DFT results

crystal	symmetry	case	functional	calculated VBM–CBM gap [eV]	experiment
In2SSe2	Cm	-	HSE06	1.18	-
SiTeS	I2_12_12_1	-	PBEsol	0.88	-
Pd3ZnO6	Cmmm	-	HISS	1.62	-
Eu4AgAs	Cmmm	-	r2SCAN+SOC	0.00	-
ordered Ga0.75Al0.25Sb	P-43m	at 8 GPa	HSE06	1.29	-
Cu2S	C2/m	-	HSE06+D3(BJ)	0.65	Cu2S (P21/c): band gap = 1.2 eV (p-type)
HfNi2Si2	I4/mmm	-	HSE12s	0.00	-
CsLuO2	P63/mmc	on the lattice of RbLuO2	r2SCAN+D3(BJ)-ATM	2.99	-
MgCu2SiS4	Pmn2_1	biaxial ε∥ = +0.5%, (001) plane	r2SCAN0	4.05	unstrained MgCu2SiS4 (Pmn21): optical gap = 3.2 eV (at an unstated temperature, by diffuse reflectance)
ZnAlBO4	I-4	biaxial ε∥ = +0.8%, (001) plane	HSE06	6.00	-
SrCuBr4	I4/mcm	-	HSEsol	1.33	-
Ag3Si	P63/mmc	-	HSE12s	0.00	-
GaAl4BN6	Cm	-	LC-ωPBE	10.56	-
VWRhPt	Pmmm	-	HSE12s	0.00	-
AuF2	Cmce	uniaxial [001] strain of +2%	r2SCAN+D4	0.00	-
CuRhAl2	P4/mmm	-	r2SCAN	0.00	-
kesterite Cu2ZnSnSe4	-	biaxially strained by +1% in the (100) plane, cell otherwise fixed	B3LYP	1.00	unstrained Cu2ZnSnSe4 (I-4): band gap = 1.0 eV
ordered Cd0.25Hg0.75Te	Pmm2	-	PBE0	0.82	-
LiAuF2	R-3m	-	r2SCAN50	5.51	-
RhPt2Sn	P4/mmm	+2.4% uniaxial strain along [110]	r2SCAN-L	0.00	-
Mg3GeC2N6	C2/m	-	HSE06	3.50	-
Li3SbSe3S	Cm	-	evGW@r2SCAN	3.77	-
Sr6N2BiSb	Fm-3m	-	PBEsol	0.16	-
ordered Hf0.75Zr0.25O2	P1	-	PBEsol	3.82	-